DFT results

formula & space group & system & experiment & method & remark & result \\
\hline
CuGaHfPd & F-43m, No. 216 & - & - & HSE06 hybrid DFT & - & N(E) within ~0.2 eV of E$_F$ 0.246 states/eV per atom; avg. Fermi velocity v$_F$ 6.332 10⁵ m/s \\
CaHfN$_2$ & P4/nmm, No. 129 & - & - & HSE06 hybrid DFT & doubtful & average electron effective mass 0.37 mₑ \\
L12 AgPt$_3$ & Pm-3m, No. 221 & +1.6% uniaxial strain along [001] & - & PET-OMat-S (machine-learned potential) & - & strain energy 1.248 meV/atom; uniaxial stress (tension positive) 1.614 GPa \\
AuInNiPd & Pmmm, No. 47 & -1% biaxial strain in the (001) plane & - & r2SCAN meta-GGA & - & lowest ω$_{opt}$(Γ) (< 0 if imaginary) 86.56 cm^-1 \\
F$_6$SrTh & Fm-3m, No. 225 & - & - & PET-MAD-S 1.6 (machine-learned potential) & - & lowest ω$_{opt}$(Γ) (< 0 if imaginary) -67.43 cm^-1 \\
Cl$_4$CsGeRb & I4mm, No. 107 & +2% uniaxial strain along [110] & - & TASK & - & calculated E$_g$^dir 2.244 eV \\
BHf$_2$Ni$_2$Rh$_3$Ti & Amm2, No. 38 & - & - & r2SCAN meta-GGA & - & mass density 11.38 g/cc; mean nearest-neighbour distance 2.398 angstrom; lattice parameter a 3.019 angstrom; unit-cell edge length b 11.86 angstrom; lattice parameter c 6.863 angstrom; avg. distance from Hf to its 13 NNs 2.802 angstrom \\
BaGe$_2$LaRh$_2$ & P4mm, No. 99 & - & - & DFT (PBEsol) & without LO-TO splitting & ω$_{max}$(Γ) 235 cm^-1 \\
Cd$_2$MgS$_3$ & P3m1, No. 156 & - & - & PET-OMAD-S (machine-learned potential) & - & average volume per atom 24 Å3/atom \\
Ba$_2$Mn$_2$O$_8$Sr & R-3m, No. 166 & -1.5% biaxial strain in the (0001) plane & - & HSE12 & - & average volume per atom 15 Å3/atom \\
InSY$_2$ & R-3m, No. 166 & - & - & optB88-vdW & doubtful: it includes the strain energy of another functional's geometry & formation energy from the elements -1.4 eV per atom \\
HgRb$_2$Se$_4$Si & I-42m, No. 121 & - & - & r2SCAN meta-GGA & - & average volume per atom 30 Å3/atom \\
CaSnTe2 & P4/mmm & - & - & DFT-LDA & - & bulk modulus K 50 GPa \\
GeINaO$_6$ & P312, No. 149 & - & - & r2SCAN meta-GGA & - & average volume per atom 12 Å3/atom \\
AgNi$_4$Zr & F-43m, No. 216 & +1.2% biaxial strain in the (001) plane & - & r²SCAN+SOC & - & N(E) within ~0.2 eV of E$_F$ 0.633 states/eV per atom; strain energy 3.486 meV/atom; average in-plane stress (tensile positive) 3.477 GPa \\
trigonal barium disilicide & - & - & volume 25.20 Å³/atom (diffraction) & DFT-LDA & - & average volume per atom 24 Å3/atom \\
GeNaP & R3m, No. 160 & - & - & HSE06 hybrid DFT & - & calculated E$_g$^dir 2.204 eV \\
Si$_7$Sn & P-4m2, No. 115 & +1.2% biaxial strain in the (001) plane & - & r2SCAN meta-GGA & - & strain along the (001) plane normal -0.915 % \\
zinc-blende magnesium telluride & - & - & band gap 3.5 eV (quoted in the Experimental column of Table 1) & DD-RSH-CAM & - & calculated band gap 3.6 eV \\
RhRu$_7$ & Fm-3m, No. 225 & - & - & OFR2 & - & N(E) within ~0.2 eV of E$_F$ 1.006 states/eV per atom \\
CdI2-type germanium diiodide & P-3m1, No. 164 & +0.75% biaxial strain in the (0001) plane & - & DFT-LDA & - & strain energy 0.524 meV/atom; average in-plane stress (tensile positive) 0.371 GPa \\
AlBP$_2$ & P3m1, No. 156 & at 6 GPa & - & DFT (PBEsol) & - & lowest ω$_{opt}$(Γ) (< 0 if imaginary) 105.2 cm^-1 \\
MgScZr & I4mm & - & - & PET-MAD-S 1.6 (machine-learned potential) & - & average volume per atom 24 Å3/atom \\
GaTi$_3$ & P6$_3$/mmc, No. 194 & on the lattice of Ti3Sn & - & r2SCAN meta-GGA & without LO-TO splitting & ω$_{max}$(Γ) 253 cm^-1 \\